First-principles data

Compound & Space group & Case & Theory & Calculated band gap [eV] & experiment \\
\hline
CdLiPt₆ & No. 123 & - & PBEsol & 0.00 & - \\
CuAu-ordered CuInTe₂ & No. 115 & - & MS2 & 0.23 & CuInTe2 (I-42d): band gap 1.06 eV \\
anti-Ruddlesden-Popper OP₂Sr₄ & - & - & HSE06@PBE & 2.06 & - \\
CaO₆Ru₂Sr & No. 44 & - & vdW-DF-C09 & 0.00 & - \\
Ge₃Si & No. 164 & +2% biaxial strain in the (11-20) plane & r²SCAN & 0.15 & - \\
GeP₄SiZn₂ & No. 7 & +3.6% biaxial strain in the (010) plane, other dimensions held & HSE06@PBE & 1.61 & - \\
OSn & No. 31 & - & r2SCAN+rVV10 & 1.54 & OSn (P4/nmm): band gap 0.7 eV (indirect, optical absorption) \\
D019 SnV₃ & - & - & PW91 & 0.00 & SnV3 (A15, Pm-3n): band gap 0 eV (a metal, no gap) \\
Pb2SbTaO6 & Amm2 & - & PBE & 0.59 & - \\
MnSe₂ & No. 205 & - & RPBE & 0.00 & - \\
LaO₆Pb₂Ta & No. 225 & - & r²SCAN & 2.07 & - \\
B₄InSb₅ & No. 160 & - & PBE & 0.00 & - \\
Ga₂InO₆Sc & No. 164 & - & HSE06 & 3.81 & - \\
Al2PAs & P3m1 & +1.2% shear strain between [1-100] and [0001] & GW (G0W0 from LDA) & 2.19 & - \\
trigonal F₆Li₂Zr & - & - & GW (G0W0 from PBE) & 10.87 & - \\
Al2AsSb & R3m & -0.8% biaxial strain in the (0001) plane & PBE+D3 & 0.40 & - \\
Ti7C2N5 & C2/m & C2/m order with 48% unlike pairs & optB88-vdW & 0.00 & - \\
Ge₃O₈Si & No. 10 & - & GW (G0W0 from PBE) & 4.48 & - \\
ScIn2BN4 & Pm & - & PBE & 0.88 & - \\
Bi₂CuLiS₆ & No. 146 & +1.2% biaxial strain in the (0001) plane & PBEsol & 0.00 & - \\
AgO₂Sc & No. 194 & - & r²SCAN & 2.56 & AgO2Sc (R-3m): optical gap 3.8 eV (powder, diffuse reflectance) \\
CdMgTe₂ & No. 122 & - & HSE06 & 2.39 & - \\
cubic LaAlO3 & Pm-3m & - & PBEsol+SOC & 3.37 & LaAlO3 (R-3c): band gap 5.6 eV (single crystal, optical measurement) \\
C₄GePb₅ & No. 156 & at 2 GPa & PBEsol & 0.00 & - \\